First-principles data

Formula, Space group, Case, Theory, Result, experiment
Na3Mg(CO3)2Cl, Fd-3, -, r2SCAN, mass density 2.41 g cm⁻³; signed distance to the hull of all other phases (positive above) -7 meV atom⁻¹; cohesive energy Ec 5.02 eV/atom, "density 2.38 g/cm³ (northupite, single crystal, natural crystals, suspension)"
AgSbP2Se6, R3, -, "at 0 K, r2SCAN+rVV10", max. clamped EO coefficient rij 6.46 pm/V; n³r^S in the optimum orientation 194.5 pm/V; highest ratio of constant-strain n³r to relative permittivity along the field 10.69 pm/V, -
rubidium gold selenide (RbAuSe), Cmcm, -, r2SCAN+rVV10, atomic volume 31 Å3/atom, volume 31.76 Å³/atom (diffraction)
Rb2KSiHS3, Cm, wavelength: 1064, "crystal optics for second-harmonic generation (r2SCAN's bands, shifted to HSE06's gap)", birefringence value (Δn) at λ = 1064 nm 0.083; short-wavelength phase-matching limit of the SHG output 376 nm, -
LiAcSb2Se, P4/nmm, -, r2SCAN+rVV10, hyperbolic window width ΔE 1.63 eV; CIELAB chroma 16; CIELAB L* 80; color coordinate a* -6; CIE b* 15; minimum plasma energy over polarizations 1.20 eV, -
Li-Hg-In compound Li2HgIn, Fm-3m, -, r2SCAN, heat of formation -0.3 eV/atom, -
Zr4P3Te, P63/mmc, -, r2SCAN, atomic volume 20 Å3/atom, -
platinum beryllium silicide (Pt2Be2Si), P-3m1, -, PBEsol, theoretical energy band gap 0.0 eV, -